As measured, NaNbO3 (Pbcm) has a band gap of 3.28 eV (approximate). Calculations on ilmenite-type NaNbO3 in R-3 with HSE06@PBE yield a calculated bandgap of 6.13 eV.

When GaAl3O6 (alloy, R-3c) is measured, the band gap is 7.88 eV (film, XPS energy-loss onset). Calculations on GaAl3O6 in R-3 (-1% biaxial strain in the (0001) plane) with DFT (PBE) yield a calculated bandgap of 4.81 eV.

Calculations on Cu2 Ni1 Pt1 in Cmmm with DFT (PBE) yield a calculated bandgap of 0.00 eV.

With DFT (PBEsol), we obtain for Al2 Nb1 Ni1 in I-4m2 (under biaxial strain of +3% in the (001) plane) a calculated bandgap of 0.00 eV.

In the lab, AlN (F-43m) shows a band gap of 5.34 eV (zinc blende, indirect). Calculations on cubic aluminum nitride in F-43m with GW (G0W0 from PBE) yield a calculated bandgap of 4.64 eV.

With DFT (PBE), we obtain for AlInB2Sb4 in P-4m2 (-2% biaxial strain in the (110) plane) a calculated bandgap of 0.00 eV.

With PBE+D3(BJ), we obtain for Ga1 In3 S1 Se3 in P3m1 ((0001)-plane biaxial strain: -2.4%, cell clamped out of plane) a calculated bandgap of 0.80 eV.

Calculations on As1 Mn2 O6 Sb1 in R3m with DFT (PBEsol) yield a calculated bandgap of 0.00 eV.

Calculations on Ge2 Si1 in P3m1 with PBE0@PBE yield a calculated bandgap of 1.66 eV.

Measurements on unstrained LiTaO3 (R3c) find a band gap of 4.7 eV. Calculations on LiNbO3-type lithium tantalate (under biaxial strain of -2.4% in the (0001) plane) with GLLB-SC yield a calculated bandgap of 6.34 eV.

With rVV10, we obtain for Sr2NbSnO6 in P4/mmm a calculated bandgap of 0.00 eV.

In the lab, unstrained SrRuO3 (phase not stated) shows a band gap of 0 eV (metallic, no gap). With HSE03, we obtain for SrRuO3 in Imma (+1.5% biaxial strain in the (001) plane) a calculated bandgap of 0.00 eV.

Calculations on As3 Ca1 La3 S1 in P-6m2 with hybrid DFT (HSE06) yield a calculated bandgap of 1.00 eV.

With GLLB-SC, we obtain for a two-dimensional (2D) nanosheet of tungsten disulfide (WS2) (+3.2% in-plane uniaxial strain perpendicular to the shortest lattice vector, other dimensions fixed) a calculated bandgap of 2.00 eV.

When unstrained AlSb (F-43m) is measured, the band gap is 1.58 eV (indirect). With GW (G0W0 from PBE), we obtain for zinc-blende aluminum antimonide ((001)-plane biaxial strain: -4.5%, cell clamped out of plane) a calculated bandgap of 1.33 eV.

With DFT (PBE), we obtain for lutetium tantalate (LuTaO4) in P-4m2 (under 3 GPa) (remark: doubtful) a calculated bandgap of 2.46 eV.

Calculations on Rb4PtPdF12 in R-3m (at 1.5 GPa) with HSE06@PBE yield a calculated bandgap of 3.75 eV.

With HSE06@PBE, we obtain for Cs2MgH2F2 in I4/mmm (+3% uniaxial strain along [001], other dimensions held) a calculated bandgap of 4.86 eV.

Calculations on InBi in Pmmn with RPBE+D3 yield a calculated bandgap of 0.00 eV.

In experiments on GeS (Pnma), the band gap is 1.59 eV (single crystal, room-temperature absorption). Calculations on rock-salt germanium monosulfide with PBEsol+SOC (remark: doubtful: so small a gap may close between the k-points) yield a calculated bandgap of 0.07 eV.

With DFT (r2SCAN), we obtain for ordered PdSe1.5S0.5 in Pc (under 3 GPa) a calculated bandgap of 0.00 eV.

Calculations on lithium antimonate (LiSbO3) in R-3 (under biaxial strain of -4.5% in the (11-20) plane) with HSE06@PBE yield a calculated bandgap of 4.54 eV.

Calculations on Nb1 O10 Ta1 V2 in Pm with HSE03 yield a calculated bandgap of 2.63 eV.

When SnO2 (P42/mnm) is measured, the band gap is 3.5 eV (approximate). Calculations on rutile tin dioxide with GW (G0W0 from PBE) yield a calculated bandgap of 2.43 eV.